First-principles data

Within DFT (PBE), SrScCu10 [P6/mmm] is found to have a formation energy per atom of -0.08 eV atom⁻¹.
Within DFT (PBE), 4H-SiC [P63mc] (+2% biaxial strain in the (0001) plane, other dimensions held) (remark: without LO-TO splitting) is found to have a highest optical phonon frequency at Γ of 871 cm^-1. Experimentally, unstrained SiC (3-layer polytype, F-43m) has a highest zone-centre phonon of 795 cm⁻¹ (Raman).
Within PBEsol+U, ZnNi3O4 [R-3m] (+1% biaxial strain parallel to (0001)) is found to have a maximum atom-resolved spin moment of 1.707 Bohr magnetons.
Within GFN1-xTB (tight binding), SnSi5C6 [P3m1] (ε_biax = +2.4% in the (0001) plane, all other strains zero) is found to have a me* of 0.81 m0.
Within PET-OMat-S (machine-learned potential), InGaScAlO6 [Cm] (-1.5% uniaxial deformation along [010]) is found to have a strain energy Es of 1.980 meV atom⁻¹ and a uniaxial stress σ (positive in tension) of -3.687 GPa.
Within DFT (PBEsol), Mg2CdZnO4 [P4/mmm] is found to have a theoretical minimum direct energy gap of 2.272 eV.
NaEuTl2 [P4/mmm] was studied in LAK (remark: doubtful), where its mean magnitude of the group velocity on the Fermi surface equals 5.487 10⁵ m/s and its DOS spin polarization near EF equals -0.54 %.
Within GFN1-xTB (tight binding), ordered AlP0.5As0.5 [R3m] (in the Ga2PAs lattice) is found to have a bulk modulus of 46 GPa.